{"formula": "AlSeCl7", "sg": "P1", "xc": "rev-vdW-DF2", "volume [Å³/atom]": 26.3, "experiment": "volume 28.02 Å³/atom (diffraction)"}